DFT results

Crystal & Space group & System & Method & Remark & Result & measured \\
\hline
ordered GaP$_{0.5}$As$_{0.5}$ & Cm & (100)-plane biaxial strain: -3% & r2SCAN & - & calculated band gap 1.1 eV & unstrained GaP0.5As0.5 (alloy, F-43m): band gap 2.0 eV (300 K) \\
ZrPtS4 & P2/m & - & MACE-MPA-0 (machine-learned potential) & doubtful: it includes the strain energy of another functional's geometry & formation enthalpy -0.8 eV/atom & - \\
ordered W$_{0.5}$Mo$_{0.5}$O$_{2}$ & P$\bar{6}$m2 & - & PBE+D3(BJ) & - & frequency of the lowest Γ-point optical mode (negative values denote imaginary frequencies) 23.55 cm⁻¹ & - \\
beta-Si$_{3}$N$_{4}$ & - & +3% [11$\bar{2}$0] uniaxial strain & GFN1-xTB (tight binding) & - & strain energy 7.393 meV atom⁻¹; applied uniaxial stress (σ > 0 for tension) 7.088 GPa & - \\
KYSn2O6 & Amm2 & - & MACE-MPA-0 (machine-learned potential) & - & volume per atom 14 Å^3/atom & - \\
RuSi$_{2}$ & Fm$\bar{3}$m & - & LDA & - & mean density of states in a window of roughly ±0.2 eV centred on E$_{F}$ 0.750 states/eV per atom; mean magnitude of the group velocity on the Fermi surface 5.523 10⁵ m/s & - \\
NaLuTi$_{2}$O$_{6}$ & Amm2 & 5 GPa & HSE06 & - & calculated lowest direct band-gap energy E$_{dir}$ 4.467 eV & - \\
Ga2AlSb3 & Imm2 & - & HSE06@PBE & - & calculated lowest direct band-gap energy E$_{dir}$ 1.138 eV & - \\
CoRh$_{2}$O$_{4}$ & Fd$\bar{3}$m & (001)-plane biaxial strain: -2% & mBJ & - & highest spin moment of any atom 2.737 μB & unstrained CoRh2O4 (cubic spinel, Fd-3m): ordered moment 3.11 μB (for Co, 4 K, neutron powder diffraction) \\
BaPbRu2O6 & Imm2 & - & PBE & - & mean density of states in a window of roughly ±0.2 eV centred on E$_{F}$ 0.388 states/eV per atom; spin polarisation in the vicinity of the Fermi level -38.57 %; highest spin moment of any atom 1.336 μB & - \\
Br$_3$Cl$_3$Ru$_2$ & #6 & +0.5% biaxial strain in the (001) plane & PBE+D3(BJ) & - & volume per atom 25 Å^3/atom & - \\
AlCNi$_{3}$ & Pm$\bar{3}$m & at the lattice parameters of MgCNi$_{3}$ & MACE-MPA-0 (machine-learned potential) & - & frequency of the lowest Γ-point optical mode (negative values denote imaginary frequencies) 45.67 cm⁻¹ & - \\
InGaSSe & - & sheet, -0.5% biaxial strain in its plane & PBEsol & - & calculated lowest direct band-gap energy E$_{dir}$ 1.968 eV & - \\
CoPtNiAl3 & Amm2 & - & PBEsol & - & volume per atom 13 Å^3/atom & - \\
zinc blende AlSb & - & (110)-plane biaxial strain: +3% & WC & - & calculated lowest direct band-gap energy E$_{dir}$ 0.633 eV & unstrained AlSb (F-43m): smallest direct gap 2.22 eV (300 K) \\
SrBi$_{2}$O$_{4}$ & - & 2D form, isotropic in-plane strain of +1.5% & PBE & - & EA 1.9 eV & - \\
wurtzite CdSe & P63mc & - & MACE-MPA-0 (machine-learned potential) & - & frequency of the lowest Γ-point optical mode (negative values denote imaginary frequencies) 34.80 cm⁻¹ & - \\
ordered Ta$_{0.5}$Nb$_{0.5}$P$_{2}$ & Cm & +3.6% axial strain along [100] at fixed cross-section & AM05 & - & strain energy 23.34 meV atom⁻¹; applied uniaxial stress (σ > 0 for tension) 12.87 GPa & - \\
Pb$_{4}$CCl$_{4}$ & I4/mmm & at the lattice parameters of Cd$_{4}$CCl$_{4}$ & PBEsol & - & calculated band gap 0.0 eV & - \\
TiMoN2 & P-3m1 & on the lattice of HfMoN2 & WC & doubtful & mean magnitude of the group velocity on the Fermi surface 3.163 10⁵ m/s & - \\
MnFeCo3Pd3 & Pmmm & +1.5% shear strain between [100] and [001] & optB88-vdW & - & net magnetic moment μ 1.4 μ_B/atom & - \\
ordered MoS$_{0.5}$Se$_{1.5}$ & - & 2D form, isotropic in-plane strain of -1.5% & PBEsol & doubtful & EA 4.0 eV & - \\
Si$_{2}$GeP$_{4}$ & P2$_{1}$/m & +1.5% [001] uniaxial strain & PBE & - & strain energy 0.991 meV atom⁻¹; applied uniaxial stress (σ > 0 for tension) 0.937 GPa & - \\
SnWS$_{2}$Se$_{2}$ & P3m1 & - & rVV10 & - & frequency of the lowest Γ-point optical mode (negative values denote imaginary frequencies) 24.88 cm⁻¹ & - \\